First-principles data

[MACE-MPA-0 (machine-learned potential)] MgSeO4 in Cmcm: bulk modulus K = 62 GPa
[optB88-vdW] Al3Mo in I4/mmm: volume = 15 Å3/atom [expt.: Al3Mo (Cm): volume = 15.11 Å³/atom (diffraction)]
[rSCAN] Sn2Ge3C7 in P3m1: enthalpy of formation = 1.0 eV atom⁻¹
[SCAN] Bi2GaTl in P3m1, cell parameters taken from InGaBi2: DOS within ~0.2 eV of EF = 0.185 states/eV per atom
[WC] SnZrBa2O6 in P4/mmm, uniaxial strain ε = +1% along [100]: electron effective mass m* = 0.29 m₀
[GW (G0W0 from PBE)] zinc blende ZnS in F-43m, uniaxial strain ε = -0.75% along [111]: theoretical smallest valence-to-conduction band gap at the same k-point = 3.315 eV [expt.: unstrained ZnS (sphalerite, F-43m): band gap = 3.6 eV (at Γ)]
[PET-OMAD-S (machine-learned potential)] LiLaTi2O6 in I-42m, at 9 GPa: volume = 11 Å3/atom
[r²SCAN] zinc blende FeN in F-43m: DOS within ~0.2 eV of EF = 0.546 states/eV per atom, avg. Fermi velocity vF = 4.081 10⁵ m/s
[GGA-PBEsol] Si2SnGe in P-4m2: GH = 45.18 GPa, Young's modulus (Voigt–Reuss–Hill average) = 111.4 GPa, elastic stiffness constant C11 = 134.8 GPa, elastic stiffness constant C12 = 24.99 GPa, elastic stiffness constant C13 = 47.43 GPa, elastic stiffness constant C33 = 115.3 GPa
[GGA-PBE] AgNi in R-3m (remark: doubtful): DOS within ~0.2 eV of EF = 0.973 states/eV per atom, DOS spin polarization near EF = -44.90 %
[optB88-vdW] ordered ReSe1.5Te0.5 in P-3m1: volume = 23 Å3/atom
[HSE06@PBE] B2NP in Amm2, pressure: 3 GPa: theoretical smallest valence-to-conduction band gap at the same k-point = 1.596 eV